Formula  Space group  Case  Theory  Remark  Computed direct gap Eg,dir [eV]  experimental value
LiFeN  P6₃mc, #186  -  BLYP  -  0.603  -
titanium dioxide  -  film, in (001) orientation,, about 9 Å thick  PW91  -  2.846  -
aluminum oxide  R3m, #160  -  HSE06@PBE  -  5.924  Al2O3 (hR10, R-3c): band gap 8.7 eV (ceramic, >99% purity)
PbZnTe₂  P6₃mc, #186  two-dimensional crystal, 1 layer  HSE06  -  2.173  -
AuGaTe₂(112̄0) surface  P3m1, #156  6.6 Å film  PBEsol  -  0.443  -
In₂AlAs₃  Imm2, #44  -  PBE+D3(BJ)  -  0.390  -
InGaAl3As5  R3m  (11-20) surface, 6.2 Å film  PBE  -  0.510  -
α-quartz germania  -  -  HSE06  -  4.972  band gap 6.6 eV (hexagonal, quartz type)
orthorhombic silver aluminate(010) surface  -  3.4 Å film  HSE06@PBE  -  3.005  -
potassium trisulfide(100) surface  Cmc2₁, #36  11.0 Å film  PBE  -  1.353  -
orthorhombic tin monoselenide  Pnma, #62  two-dimensional crystal, 1 layer  HSE06@PBE  -  1.456  bulk SnSe (orthorhombic, Pnma): smallest direct gap 1.2 eV (300 K)
ordered BiSbSe₀.₅Te₂.₅(010) surface  Cm, #8  4.3 Å film  PBEsol  -  1.182  -
Al₄SiO₈(001) surface  C2/m, #12  14.8 Å film  RPBE  -  2.712  bulk Al4SiO8 (mullite, Pbam): band gap 7.7 eV (single crystal, electron energy loss)
Li3As  Fm-3m  (110) surface, 6.5 Å film  PBE+D3(BJ)  -  0.711  -
rhombohedral BiAlO3  R3c  (11-20) surface, 8.0 Å film  HSE06@PBE  -  3.388  -
Ga₃AsSb₂(100) surface  Imm2, #44  8.6 Å film  LDA  -  0.835  -
Ge2Si  Imma  (100) surface, 4.0 Å film, hydrogen-capped  r2SCAN  -  2.379  -
MgZn₂SeTe₂(100) surface  Imm2, #44  8.5 Å film  PBE0@PBE  -  3.567  -
ordered WS₁.₅Se₀.₅  P2/m, #10  -  HSE06  -  1.872  -
ferroelectric orthorhombic hafnia(100) surface  -  10.4 Å film  HSE06@PBE  -  5.910  bulk HfO2 (monoclinic, P21/c): smallest direct gap 5.61 eV (powder, 300 K, diffuse reflectance)
silica(100) surface  Pna2₁, #33  10.2 Å film  HSE06@PBE  -  4.205  bulk SiO2 (P42/mnm): optical gap 8.75 eV (single crystal, 290 K, optical absorption threshold)
wurtzite aluminum phosphide(101̄0) surface  -  10.0 Å film  HSE06  -  2.723  bulk AlP (F-43m): smallest direct gap 3.62 eV (experimental value from Madelung's handbook)
SnGe₂SeTe₂(010) surface  Cm, #8  8.3 Å film  HSE06@PBE  doubtful  1.136  -
HfRuTiN₃(010) surface  Imm2, #44  8.3 Å film  PBEsol  doubtful: the gap is so narrow that the bands may be crossed or inverted  0.100  -